Simulation summary

Crystal, Space group, System, Method, Remark, Result, lab value
SnGeC4, P3m1, -, PET-MAD-S 1.6 (machine-learned potential), -, formation energy 1.1 eV/atom, -
Ge4SSe3, P4/mmm, -, PBE, -, shear modulus (Hill average) 44.70 GPa; Young's modulus (Hill average) 107.2 GPa; elastic constant C11 117.6 GPa; elastic constant C12 51.46 GPa; elastic constant C13 8.51 GPa; elastic constant C33 161.8 GPa, -
ordered In0.5Al0.5As, "P3m1, #156", +3.6% uniaxial strain along [0001], PBE, doubtful: it includes the strain energy of another functional's geometry, energy relative to the unstrained cell 3.503 meV/atom, -
TaNbO5, "P2/m, #10", +0.75% shear strain between [001] and [010], HSE06@PBE, -, theoretical smallest direct gap 3.836 eV, -
B2 CuPd, "Pm-3m, #221", +1% biaxial strain in the (001) plane, AM05, -, "mean Fermi velocity 3.870 10⁵ m/s; energy relative to the unstrained cell 1.488 meV/atom; mean in-plane stress, positive in tension 0.939 GPa", -
TaNb5P6, "Imm2, #44", -1.2% biaxial strain in the (010) plane, PBE, -, theoretical band gap 0.0 eV, -
beta-InSe, -, at 2 GPa, MACE-MPA-0+D3(BJ) (machine-learned potential), without LO-TO splitting, highest zone-center phonon frequency 232 cm-1, "InSe (P63/mmc) at ambient pressure: highest zone-centre phonon 226.7 cm⁻¹ (single crystal, Raman)"
AgNbO3, "Cmcm, #63", +1% uniaxial strain along [001], PBEsol, -, "energy relative to the unstrained cell 1.009 meV/atom; uniaxial stress, positive in tension 3.061 GPa", -
AgCuSn2, P-3m1, -, PBE, without LO-TO splitting, highest zone-center phonon frequency 186 cm-1, -
AuAlS2, "P-3m1, #164", -, PBEsol, doubtful: the gap is so narrow that the bands may be inverted, mean electron effective mass 0.32 m_e, -
TiO2, "P3221, #154", "+1.6% biaxial strain in the (0001) plane, other dimensions held", PBEsol, -, theoretical smallest direct gap 3.309 eV, "unstrained TiO2 (anatase, I41/amd): smallest direct gap 3.98 eV (experiment quoted from earlier work)"
Hf5Zr2N7, "C2/m, #12", at 9 GPa, PBE, -, density of states within about 0.4 eV of the Fermi level 0.297 states/eV per atom, -
TiTa2NbC4, "Cmmm, #65", +4.5% shear strain between [100] and [001], r2SCAN, -, density of states within about 0.2 eV of the Fermi level 0.323 states/eV per atom; energy relative to the unstrained cell 18.52 meV/atom; shear stress 12.19 GPa, -
α-AgF2, "Pbca, #61", -, r2SCAN+D4, -, density of states within about 0.4 eV of the Fermi level 0.506 states/eV per atom, -
Y2CuO4, "I4/mmm, #139", -, rSCAN, -, theoretical band gap 0.0 eV, -
Ag, R-3m, -, PBE, -, density of states within about 0.2 eV of the Fermi level 0.274 states/eV per atom, -
B2 TiRu, Pm-3m, -, PBE, -, density of states within about 0.2 eV of the Fermi level 0.257 states/eV per atom; mean Fermi velocity 7.055 10⁵ m/s; shear modulus (Hill average) 108.8 GPa; Young's modulus (Hill average) 279.2 GPa; elastic constant C11 415.7 GPa; elastic constant C12 114.0 GPa, -
HfSiO4, "P2, #3", -, r2SCAN, doubtful, hole mass (harmonic mean over directions) 2.281 m_e, -
CuBiOCl2, Cmcm, -, rev-vdW-DF2, -, formation energy -0.9 eV/atom, -
ordered Mg0.75Zn0.25O, "Cmmm, #65", -, GW (G0W0 from PBE), -, theoretical band gap 5.3 eV, -
tetragonal rutile SnO2, -, -0.75% uniaxial strain along [100], rigid-ion Morse (force field), without LO-TO splitting, highest zone-center phonon frequency 861 cm-1, "unstrained SnO2 (rutile, P42/mnm): highest zone-centre phonon 776 cm⁻¹ (B2g Raman)"
NaPt3Al, "P6/mmm, #191", -, PET-MAD-S 1.6 (machine-learned potential), -, volume 17 Å³/atom, -
SnSi2, "Imm2, #44", -, r2SCAN, -, lowest optical phonon at the zone centre (negative if imaginary) 75.59 cm⁻¹, -
In3Sn, "Cmmm, #65", +0.75% biaxial strain in the (010) plane, PET-OMAD-S (machine-learned potential), doubtful: it relaxed to a cell whose proportions differ from the given one's by over 8%, "energy relative to the unstrained cell 0.109 meV/atom; mean in-plane stress, positive in tension 0.063 GPa", -
InAl2Sb2As, "P3m1, #156", at 6 GPa, r2SCAN, -, theoretical band gap 1.0 eV, -
Ga3P2As, "Cc, #9", -, GFN1-xTB (tight binding), -, energy relative to the Cm order -2.053 meV/atom, -
ordered Ca0.5Sr0.5O2, "I422, #97", -, MACE-MPA-0 (machine-learned potential), -, elastic constant C44 16.20 GPa; Poisson's ratio (Hill average) 0.349, -
hexagonal-diamond Ge, "P63/mmc, #194", -3% biaxial strain in the (0001) plane, HSE06, -, theoretical smallest direct gap 0.230 eV, -
InB2N3, "Cm, #8", +4.5% shear strain between [100] and [010], PET-OMAD-S (machine-learned potential), -, energy relative to the unstrained cell 10.15 meV/atom; shear stress 6.747 GPa, -
CrMnSe2, "P-3m1, #164", -, LDA, not the ground state; doubtful: the cell isn't fully relaxed, density of states within about 0.2 eV of the Fermi level 2.125 states/eV per atom; mean Fermi velocity 1.359 10⁵ m/s; largest spin moment on one atom 0.000 μB, -
ZrVMoSi6, "P2, #3", +1.6% biaxial strain in the (001) plane, PBEsol, -, longest distance from Mo to its first shell of neighbours 2.791 Å; strain normal to the (001) plane -0.750 %, -
Cd6S5Se, "P-3m1, #164", -, MACE-MPA-0 (machine-learned potential), -, volume 21 Å³/atom, -